First-principles data

Q: What does DFT (LDA) give for the Fe-Co-Ni compound Fe₂Co₅Ni (I4/mmm)?
A: The formation energy from the elements is 0.01 eV atom⁻¹.

Task: estimate the DFT-PBEsol result for V₅C₆ (vanadium carbide) (Cmmm).
Answer: average volume per atom 8.3 Å^3/atom

Q: What does SOGGA give for the Fe-Ir-Cu compound FeIr₆Cu (P4/mmm) (under uniaxial strain of -2.4% in the [110] direction)?
A: The average DOS within approximately ±0.2 eV of the Fermi level is 1.195 states/eV per atom and the largest local magnetic moment (spin contribution) is 0.000 Bohr magnetons.

Task: estimate the DFT-PBEsol result for the Y-Fe-Au compound Y₂FeAu (P4/mmm) (remark: doubtful).
Answer: magnetic moment 0.25 μ_B/atom

Task: estimate the PET-OMAD-S (machine-learned potential) result for V5W3 (P4/mmm).
Answer: Hill-averaged shear modulus GH 41.53 GPa, Young's modulus E in the Hill approximation 117.0 GPa, second-order elastic constant C11 303.6 GPa, second-order elastic constant C12 164.8 GPa, second-order elastic constant C13 166.5 GPa and second-order elastic constant C33 303.9 GPa

Q: What does SevenNet-l3i5 (machine-learned potential) give for the Mn-Ru-Ir-Ga compound MnRuIrGa (R3m)?
A: The formation energy from the elements is -0.36 eV atom⁻¹.

Q: What does DFT-PBEsol give for Cu₂Cd₂PSb (R3m) (remark: without LO-TO splitting)?
A: The maximum zone-center phonon frequency (no LO-TO splitting) is 253 cm-1.

Task: estimate the DFT-PBEsol result for CdAlF₅ (cadmium aluminum fluoride) (Immm) (remark: doubtful).
Answer: hole conductivity effective mass (directional harmonic mean) 4.039 mₑ

Task: estimate the r2SCAN-L result for the Mg-Pd-Cu compound MgPd₃Cu₂ (P3̄m1).
Answer: reflectance (589 nm) 63.24 %, RI at 589 nm 2.224, extinction coefficient k at 589 nm 3.716, RI at 193 nm 0.968 and extinction coefficient k at 193 nm 1.317

Q: What does DFT-HSE06 give for the V-Pd compound VPd₂ (Immm) (+2% equibiaxial strain in (010))?
A: The average volume per atom is 14.1 Å^3/atom.
As measured, unstrained VPd2 (Immm) has a volume of 14.18 Å³/atom (diffraction).

Q: What does PET-OMAD-S+D3(BJ) (machine-learned potential) give for MgHgZn₂Te₄ (magnesium mercury zinc telluride) (Aem2)?
A: The average volume per atom is 29.7 Å^3/atom.

Q: What does r2SCAN+D3(BJ) give for Cu₃CS₄ (I4̄2m)?
A: The formation energy from the elements is -0.11 eV atom⁻¹.

Task: estimate the MACE-MPA-0 (machine-learned potential) result for CrPO4 (Cmcm) (at 15 GPa).
Answer: average volume per atom 9.8 Å^3/atom
Measurements on CrPO4 (Imma) at ambient pressure find a volume of 11.74 Å³/atom (diffraction).

Q: What does DFT-r2SCAN give for the Mn-Fe-Sn compound Mn₂FeSn (P4/mmm) (remark: doubtful)?
A: The average volume per atom is 15.6 Å^3/atom.

Task: estimate the optB86b-vdW result for MoMnAs (molybdenum manganese arsenide) (P4/nmm).
Answer: magnetic moment 0.00 μ_B/atom

Task: estimate the EAM (force field) result for the Co-Pd-Cu compound CoPdCu (Imm2).
Answer: lowest optical phonon frequency at Γ (imaginary shown as negative) 129.4 cm-1

Q: What does DFT-r2SCAN give for Ba₂Ir₃O₈ (barium iridium oxide) (C2/m) (+1.2% equibiaxial strain in (001))?
A: The ΔE vs. the undeformed cell is 1.865 meV/atom and the mean in-plane stress σ∥ (positive = tensile) is 1.848 GPa.

Q: What does LDA+SOC give for carbon bisulfide (CS₂) (P4₂/mnm) (at a pressure of 2 GPa) (remark: doubtful)?
A: The hole conductivity effective mass (directional harmonic mean) is 0.745 mₑ.

Q: What does DFT (LDA) give for Na₂HCl (P4/mmm) (remark: without LO-TO splitting)?
A: The maximum zone-center phonon frequency (no LO-TO splitting) is 538 cm-1.

Task: estimate the r2SCAN+D3(BJ) result for In3GaSe3S (R3m).
Answer: hole conductivity effective mass (directional harmonic mean) 0.267 mₑ

Task: estimate the rev-vdW-DF2 result for Nb₃TeS₅ (P31m) (constrained to the Zr₃TeS₅ lattice).
Answer: average DOS within approximately ±0.2 eV of the Fermi level 0.844 states/eV per atom

Q: What does B1WC give for SrBi₂S₄ (strontium bismuth sulfide) (R3m)?
A: The calculated smallest direct gap is 0.246 eV.

Q: What does DFT-r2SCAN give for the Y-Cu-Ga compound Y₅Cu₄Ga (P4/mmm) (at a pressure of 4 GPa)?
A: The average DOS within approximately ±0.2 eV of the Fermi level is 0.546 states/eV per atom.

Q: What does DFT-HSE06 give for wurtzite GaAs (P63mc)?
A: The average volume per atom is 22.9 Å^3/atom.
Experiment gives GaAs (F-43m) a volume of 22.59 Å³/atom (diffraction).